When Ge2ON2 (space group Cmc2_1) is calculated with HSE06, the computed band gap is 4.50 eV. When SrZn2 (space group Imma) (wavelength: 633, thickness: 10) is calculated with PBEsol, the chroma C* is 4, the share of sunlight that a flat surface absorbs is 33 %, the transmittance of daylight through a film 10 nm thick is 26 %, the width of the hyperbolic range of photon energy is 0.00 eV and the contrast of the reflectance between polarisations at 633 nm is 1 points. When Hg2As3Cl (space group C2/c) is calculated with r2SCAN+rVV10, the lowest optical vibration at Γ is 28 cm⁻¹, the highest vibration at Γ, with the longitudinal shift is 265 cm⁻¹ and the mean frequency of the polar vibrations is 72 cm⁻¹. When Ag2ZnBr3Cl (space group Pmn21) is calculated with TASK, the computed excess of the least direct gap over the band gap in TASK is 0.00 eV. When Cs3LiAg2Te3 (space group P3m1) is calculated with r2SCAN, the density is 4.89 g/cm³, the energy above competing phases is 15 meV/atom and the cohesive energy is 2.73 eV/atom. When LiNbO3-type FeGaO3 (transition: Néel) is calculated with r2SCAN+U fit to orders, the Curie-Weiss temperature by the fit to orders is -605 K, the magnon bandwidth by the fit to orders is 61 meV and the magnon speed by the fit to orders is 20.8 km/s. When LaCd2SbO6 (space group P21) is calculated with r2SCAN, the net magnetic moment is 0.00 μB/atom. When Na3Sc(BO3)2 (space group P21/c) is calculated with r2SCAN, the formation energy is -2.67 eV/atom. When Lu2Te3 (space group Fddd) is calculated with r2SCAN+rVV10, the formation energy is -1.55 eV/atom. We ran r2SCAN, of the electrons alone, at long wavelengths on PbBrCl3 (space group P2_1/m) and found that its birefringence is 0.630 and its refractive index is 2.148. We ran an optimally tuned hybrid (PBE-based) on WS4 (space group C2) and found that its tuned share of exact exchange at short range is 9.0 % and its spread of the Wannier function that it's tuned on is 4.16 Å². When LuAgSe2 (space group P212121) is calculated with r2SCAN+rVV10, the formation energy is -1.35 eV/atom. We ran r2SCAN on MgP (space group Fm-3m) and found that its net magnetic moment is 0.00 μB/atom. When LaCuZnSbP (space group P3m1) is calculated with PBE, the volume is 22.7 Å³/atom. We ran r2SCAN+rVV10 on SrCO3 (space group R3m) and found that its formation energy is -2.48 eV/atom. Measurements on SrCO3 (Pnma) find a formation enthalpy of -2.5291 eV/atom (298 K). We ran r2SCAN on Rb2TeO4 (space group Fd-3m) and found that its electronic permittivity by r2SCAN is 2.64. When Ca4PH3I2 (space group R-3m) is calculated with r2SCAN, the density is 3.38 g/cm³, the energy above competing phases is 38 meV/atom and the cohesive energy is 3.33 eV/atom. When Sc2SCl2 (space group P-3m1) is calculated with r2SCAN+rVV10, the width of the clear window above the lowest plasmon is 2.42 eV, the width of the hyperbolic range of photon energy is 1.17 eV, the chroma C* is 12, the lightness L* is 75, the redness a* is 5 and the yellowness b* is -11. We ran r2SCAN, for the best-conducting or the mean polarisation on Ba2Nb5O9 (space group P4/mmm) and found that its photon energy at which transitions between bands give an ε2 of 1 for the best-conducting or the mean polarisation is 0.57 eV. We ran r2SCAN on NaBP2O7 (space group Pcca) and found that its net magnetic moment is 0.00 μB/atom. When Ca2NiN2 (space group I4/mmm) is calculated with r2SCAN, the volume is 15.3 Å³/atom. When it is measured, the volume is 15.56 Å³/atom (297 K, diffraction). We ran r2SCAN+rVV10 on PbSbO2Cl (space group Cmcm) and found that its change of the mean refractive index with pressure is 15.69 10⁻³ per GPa, its largest stress-optic coefficient is 16.12 per TPa, its largest acousto-optic figure of merit for longitudinal sound is 43.4 10⁻¹⁵ s³/kg and its largest Brillouin figure n⁷p²/ρv is 372.1 10⁻⁹ m² s/kg. We ran r2SCAN+rVV10 on CsP4N7 (space group Pnma) and found that its volume is 12.2 Å³/atom. We ran HSE06 on KGeSiH (space group P-3m1) and found that its computed least direct gap is 2.22 eV. We ran HSE06 on Hf7O10F8 (space group Pc) and found that its formation energy is -3.73 eV/atom. When alamosite (PbSiO3) is calculated with HSE06, the computed least direct gap is 4.27 eV. We ran HSE06 on InGaS3 (space group R3m) and found that its computed band gap is 1.94 eV. Experiment gives InGaS3 (P61) a band gap of 2.73 eV (imaging spectroscopic ellipsometry). When CaPt2Al2 (space group I4/mmm) is calculated with r2SCAN, for the best-conducting or the mean polarisation, the energy of the lowest plasmon for the best-conducting or the mean polarisation is 14.41 eV. When KH4ClF4 (space group R3) is calculated with r2SCAN+rVV10, the volume is 14.8 Å³/atom. We ran r2SCAN on Sc2InC MAX phase and found that its share of sunlight that a flat surface absorbs is 48 %, its plasmonic quality −ε1/ε2 at 800 nm is 0.00, its reflectance at 800 nm is 50 %, its transmittance of daylight through a film 10 nm thick is 38 %, its contrast of the reflectance between polarisations at 800 nm is 21 points and its ratio of the second-greatest to the greatest of the three principal plasma energies is 1. When K3BAs2 (space group C2/c) is calculated with HSE06, the computed least direct gap is 2.38 eV. We ran PBEsol against the same mixture on NaMg2PdPt2 (space group P4/mmm) (compare: mixture) and found that its energy in PBEsol above the mixture of its competing phases is 71 meV per atom.